We ran vdW-DF-cx on TmNi2B2C (space group I4/mmm) and found that its unit-cell parameter a is 3.465 Å and its cell length c is 10.462 Å. Experiment gives it a = 3.49, c = 10.628 Å (5 K, 11B-enriched, neutron powder diffraction).

When n = 2 Ruddlesden–Popper Sr3Ti2O7 is calculated with vdW-DF2, the unit-cell parameter a is 3.982 Å and the cell length c is 20.807 Å. When it is measured, a = 3.899, c = 20.4 Å (diffraction).

When L21 Pd2ZrAl is calculated with LDA, the unit-cell parameter a is 6.332 Å. Experiment gives it a = 6.394 Å (polycrystal, powder X-ray diffraction).

We ran vdW-DF3-opt2 on LiIn (space group Fd-3m) and found that its unit-cell parameter a is 6.829 Å. When it is measured, a = 6.781 Å (NaTl type, powder, 200 K, X-ray Guinier diffraction).

When alpha-Co2Si is calculated with AM05, the unit-cell parameter a is 4.790 Å, the lattice constant b is 3.666 Å and the cell length c is 6.965 Å. When it is measured, a = 4.906, b = 3.729, c = 7.09 Å (powder, Guinier X-ray diffraction, on the paper's own axes).

We ran AM05 on VCl3 (space group R-3) (remark: it relaxed far from the starting structure) and found that its unit-cell parameter a is 6.155 Å and its cell length c is 28.111 Å. Experiment gives VCl3 (R-3) a = 6.012 Å (BiI3 type).

We ran LAK on YMnO3 (space group P63cm) and found that its unit-cell parameter a is 6.183 Å and its cell length c is 11.537 Å. Experimentally, YMnO3 (P63cm) has a = 6.13, c = 11.505 Å (hexagonal, 298 K).

When FeV2O4 (space group Fd-3m) is calculated with revTPSS, the unit-cell parameter a is 8.411 Å. In the lab, FeV2O4 (Fd-3m) shows a = 8.453 Å (coulsonite).

When MnSO4 (space group Cmcm) is calculated with revPBE, the unit-cell parameter a is 5.385 Å, the lattice constant b is 8.285 Å and the cell length c is 7.089 Å. Experimentally, MnSO4 (Cmcm) has a = 5.267, b = 8.046, c = 6.848 Å (diffraction, on the paper's own axes).

When ThCr2Si2-type LaPd2As2 is calculated with r2SCAN, the unit-cell parameter a is 4.338 Å and the cell length c is 10.406 Å.

We ran LDA on spinel ZnCo2O4 and found that its unit-cell parameter a is 7.950 Å. Experimentally, ZnCo2O4 (Fd-3m) has a = 8.06 Å (spinel).

When wolframite-type MgMoO4 (space group P2/c) is calculated with r2SCAN0, the unit-cell parameter a is 4.662 Å, the lattice constant b is 5.656 Å, the cell length c is 4.849 Å and the beta is 90.01 °.

When GdRh (space group Pm-3m) is calculated with RPBE, the unit-cell parameter a is 3.497 Å. Measurements on it find a = 3.435 Å (diffraction).

We ran MS2 on 1T-TiS2 (space group P-3m1) and found that its unit-cell parameter a is 3.418 Å and its cell length c is 6.114 Å. Experimentally, it has a = 3.4, c = 5.69 Å (CdI2 type).

We ran PBE+D3 on C16 Zr2Ni (space group I4/mcm) and found that its unit-cell parameter a is 6.430 Å and its cell length c is 5.146 Å. In experiments on it, a = 6.483, c = 5.267 Å (CuAl2 (C16) type, 298 K).

When Heusler Pd2HfAl (space group Fm-3m) is calculated with BLYP, the unit-cell parameter a is 6.520 Å. Experimentally, it has a = 6.376 Å (polycrystal, powder XRD).

We ran PBE on La5Si3 (space group I4/mcm) and found that its unit-cell parameter a is 8.014 Å and its cell length c is 13.914 Å. In experiments on La5Si3 (I4/mcm), a = 7.95, c = 14.04 Å (Cr5B3 type).

We ran RPBE on RbTbSe2 (space group R-3m) and found that its unit-cell parameter a is 4.320 Å and its cell length c is 24.428 Å. Measurements on it find a = 4.22, c = 23.631 Å (153 K, diffraction).

When SeCl4 (space group C2/c) is calculated with HSEsol, the unit-cell parameter a is 17.517 Å, the lattice constant b is 9.801 Å, the cell length c is 15.968 Å and the beta is 115.99 °.

We ran PBE+D3 on PtTe (space group R-3m) and found that its unit-cell parameter a is 3.972 Å and its cell length c is 19.628 Å. Measurements on it find a = 3.953, c = 19.794 Å (single crystal, 200 K, single-crystal X-ray diffraction).

When TaCl4 (space group C2/m) is calculated with revTPSS, the unit-cell parameter a is 14.658 Å, the lattice constant b is 6.767 Å, the cell length c is 9.446 Å and the beta is 129.99 °. When it is measured, a = 11.898, b = 6.775, c = 8.145 Å (diffraction cell quoted from ICSD 402406, on the paper's own axes).

We ran r2SCAN+D3 on chalcostibite CuSbS2 (space group Pnma) and found that its unit-cell parameter a is 6.034 Å, its lattice constant b is 3.766 Å and its cell length c is 14.373 Å. Experimentally, CuSbS2 (Pnma) has a = 6.018, b = 3.796, c = 14.495 Å (diffraction, on the paper's own axes).

We ran r2SCAN+D3 on YCrO4 (space group I41/amd) (remark: D3 may have made this false) and found that its unit-cell parameter a is 7.095 Å and its cell length c is 6.232 Å. In experiments on YCrO4 (I41/amd), a = 7.089, c = 6.281 Å (zircon, 300 K, powder XRD).

We ran r2SCAN0 on CsErZnSe3 (space group Cmcm) and found that its unit-cell parameter a is 4.120 Å, its lattice constant b is 16.046 Å and its cell length c is 10.871 Å. In experiments on CsErZnSe3 (Cmcm), a = 4.117, b = 15.816, c = 10.857 Å (153 K, diffraction, on the paper's own axes).

We ran vdW-DF2 on NaLuS2 (space group R-3m) and found that its unit-cell parameter a is 3.974 Å and its cell length c is 20.110 Å. As measured, NaLuS2 (R-3m) has a = 3.891 Å (X-ray diffraction).

When L12 Zr3Al is calculated with r2SCAN+D4, the unit-cell parameter a is 4.369 Å. As measured, it has a = 4.392 Å (diffraction).

We ran vdW-DF3-opt2 on chalcopyrite LiGaTe2 (space group I-42d) and found that its unit-cell parameter a is 6.335 Å and its cell length c is 11.879 Å. Experimentally, it has a = 6.338, c = 11.701 Å (chalcopyrite, 300 K, powder XRD).

We ran HSE06+D3 on alpha-ZrW2O8 (remark: D3 may have made this false) and found that its unit-cell parameter a is 9.147 Å. When it is measured, a = 9.155 Å (diffraction).

When Fe3C-type Pd3Si is calculated with r2SCAN+D4, the unit-cell parameter a is 5.802 Å, the lattice constant b is 7.531 Å and the cell length c is 5.261 Å. As measured, Pd3Si (Pnma) has a = 5.735, b = 7.555, c = 5.26 Å (diffraction, on the paper's own axes).

We ran r2SCAN on skutterudite IrAs3 and found that its unit-cell parameter a is 8.514 Å. In experiments on it, a = 8.467 Å.

When CsSnI3 (space group Pnma) is calculated with r2SCAN (remark: it relaxed far from the starting structure), the unit-cell parameter a is 8.866 Å, the lattice constant b is 12.431 Å and the cell length c is 8.581 Å. When it is measured, a = 10.35, b = 4.763, c = 17.684 Å (300 K, diffraction, on the paper's own axes).

We ran revPBE+D3 on chalcopyrite AgInS2 (space group I-42d) and found that its unit-cell parameter a is 5.857 Å and its cell length c is 11.211 Å. Measurements on AgInS2 (I-42d) find a = 5.828, c = 11.19 Å (chalcopyrite, 298 K, low-temperature form).